InSe (I4/mcm) (-1% uniaxial strain along [001]) was studied in MACE-MPA-0 (machine-learned potential), where its strain energy equals 0.542 meV/atom and its uniaxial stress (tension positive) equals -0.591 GPa. When NaVO2 (C2/m) is measured, the ordered moment is 0.98 μB (powder, for V). NaVO2 (C2/m) was studied in HSE06 (remark: doubtful: differences from other cells or methods may come from unequal k-meshes, smearings or other settings), where its maximum spin magnetic moment on a single atom equals 1.573 μB. HfVS4 (I-4m2) (pressurized to 5 GPa) was studied in BLYP, where its magnetic moment per atom equals 0.12 μB per atom. SnC3Si (R3m) was studied in PET-MAD-S 1.6 (machine-learned potential), where its atomic volume equals 11.8 Å³/atom.